Calculated properties

* NaIrGe [Pnma, No. 62]: r2SCAN meta-GGA density 9.16 g/cm³, energy above competing phases 101 meV/atom, cohesive energy 4.35 eV/atom, states at Fermi level 0.28 per eV per atom
* ZnAlBS4 [I-4, No. 82]: r2SCAN meta-GGA density-of-states mass of the electrons 0.52 mₑ, density-of-states mass of the holes 3.80 mₑ, electrons' least distance to the next band, among the states near their edge 0.30 eV, electron mass in the lightest direction 0.51 mₑ, electron mass in the heaviest direction 0.52 mₑ, distance from the electrons' edge to the other spin's 0.00 eV
* LiPt3(110) surface [Pm-3m, No. 221]: r2SCAN meta-GGA work function 4.83 eV
* Ti2CuN(10-12) surface [P63/mmc, No. 194]: r2SCAN meta-GGA surface energy 1.87 J/m2
* Nb5Si3(310) surface [I4/mcm, No. 140]: r2SCAN meta-GGA work function 4.02 eV
* NbPd2Pt(102) surface [Pmmn, No. 59]: r2SCAN meta-GGA surface energy 2.03 J/m2
* CaNiIn2 [Cmcm, No. 63]: r²SCAN+rVV10 density 6.50 g/cm³, energy above competing phases 0 meV/atom, cohesive energy 3.55 eV/atom, states at Fermi level 0.46 per eV per atom
* Y3BiS6 [P21/m, No. 11]: DD-r²SCANH with spin-orbit coupling excess of the least direct gap over the band gap by DD-r2SCANH 0.05 eV
* chalcopyrite AgAlSe2: HSE06 hybrid DFT theoretical least direct gap 2.32 eV, theoretical band gap with spin-orbit coupling 2.28 eV [measured: band gap = 2.55 eV (chalcopyrite), band gap = 2.5 eV]
* Zr2Ti2C3 [R-3m, No. 166]: r2SCAN meta-GGA (remark: the magnetic order is undecided) largest atomic moment 0.17 μB, magnetisation 0.00 T, size of the spin polarisation at Fermi level 0.00 %, lead of parallel spins over the best other order -2 meV per magnetic atom
* YZr4N4 [C2/m, No. 12]: r2SCAN meta-GGA density 6.72 g/cm³, energy above competing phases 38 meV/atom, cohesive energy 6.85 eV/atom, states at Fermi level 0.44 per eV per atom
* Rh4Pt5 [I4/mmm, No. 139]: r2SCAN meta-GGA formation energy -0.02 eV/atom
* In3GaO6 [Ia-3, No. 206], interstitial Pd atom: the study of a defect (r²SCAN, against HSE06's band edges) defect's formation energy in mid-gap, under the growth that favours it 2.25 eV, interstitial's formation energy in mid-gap, from its element 2.25 eV
* CsPI3 [P21/c], (111) surface: r²SCAN+rVV10 surface energy 0.18 J/m2
* Pb2TeS [R-3m, No. 166]: HSE06 with spin-orbit coupling where it matters, at 300 K density-of-states mass of the holes in HSE06 0.08 mₑ
* Cd3(BO3)2 [Pnnm], no spin: r2SCAN meta-GGA theoretical band gap 2.11 eV